{"compound": "CaSc2O4", "space_group": "Pnma", "measured": "volume 11.80 Å³/atom (diffraction)", "method": "r2SCAN", "volume [Å³/atom]": 11.7}
{"compound": "Ti4Co25", "space_group": "I-43m", "system": "(110) facet", "method": "r2SCAN", "surface energy [J/m2]": 2.38}